{"formula": "PdCo", "sg": "R-3m", "xc": "EAM (force field)", "remark": "not the ground state", "volume [Å³/atom]": 13.2}
{"formula": "HfSnO4", "sg": "P-4m2", "xc": "SevenNet-0 (machine-learned potential)", "formation energy [eV/atom]": -2.53}
{"formula": "In5PSb4", "sg": "R3m", "xc": "PET-OMat-S (machine-learned potential)", "elastic constant C44 [GPa]": 15.54}
{"formula": "ErAgSn", "sg": "F-43m", "xc": "DFT (PBEsol)", "density of states within about 0.2 eV of the Fermi level [states/eV per atom]": 2.807, "mean Fermi velocity [10⁵ m/s]": 0.748, "spin polarisation near the Fermi level [%]": -89.84, "largest spin moment on one atom [μB]": 2.531}
{"formula": "Ga2AlAs2Sb", "sg": "Imm2", "case": "[100] axis strained by +2.25%, remaining dimensions unchanged", "xc": "r2SCAN meta-GGA", "energy relative to the unstrained cell [meV/atom]": 4.685, "uniaxial stress, positive in tension [GPa]": 2.717}
{"formula": "Pt4GeSi3", "sg": "Pm", "xc": "r2SCAN meta-GGA", "volume [Å³/atom]": 15.4}
{"formula": "Rb5AgSe3", "sg": "P-62m", "xc": "DFT-LDA", "remark": "doubtful: it includes the strain energy of another functional's geometry", "formation energy [eV/atom]": -0.81}
{"formula": "RuCu2Al6", "sg": "Cmcm", "xc": "DFT (PBE)", "volume [Å³/atom]": 16.6}
{"formula": "HfNb4C2N3", "sg": "R3m", "case": "pressurized to 8 GPa", "xc": "SevenNet-0 (machine-learned potential)", "volume [Å³/atom]": 11.1}
{"formula": "tetragonal Sr2MgWO6", "xc": "DFT (PBEsol)", "remark": "doubtful", "hole mass (harmonic mean over directions) [m_e]": 1.924}
{"formula": "Pt2GeSi", "sg": "Pmn2_1", "xc": "PW91", "density of states at the Fermi level [states/eV per atom]": 0.224}
{"formula": "YNbO4", "sg": "P2/c", "case": "Pc starting geometry", "measured": "YNbO4 (C2/c): volume 12.22 Å³/atom (diffraction)", "xc": "DFT (PBEsol)", "volume [Å³/atom]": 12.0}
{"formula": "Pt2CoNiAl4", "sg": "P4/mmm", "xc": "PET-OMat-S (machine-learned potential)", "elastic constant C44 [GPa]": 96.14, "Poisson's ratio (Hill average)": 0.339, "longitudinal speed of sound in a polycrystal [km/s]": 5.170, "transverse speed of sound in a polycrystal [km/s]": 2.550, "elastic Debye temperature [K]": 359.1}
{"formula": "CaZrIr6Si4", "sg": "P6/mmm", "xc": "r2SCAN meta-GGA", "density of states within about 0.4 eV of the Fermi level [states/eV per atom]": 0.318}
{"formula": "KBiHf2O6", "sg": "Pmm2", "case": "[010] axis strained by +3%, remaining dimensions unchanged", "xc": "HSE06@PBE", "calculated band gap [eV]": 4.66}
{"formula": "InScO3", "sg": "C2/m", "case": "+3% biaxial strain in the (010) plane, other dimensions held", "xc": "DFT (PBE)", "calculated smallest direct gap [eV]": 2.478}